DFT results

LaPt3 (Pm-3m, cubic) was studied in r²SCAN, where its volume per atom equals 18.7 Å³ per atom. When it is measured, the volume is 16.91 Å³/atom (diffraction).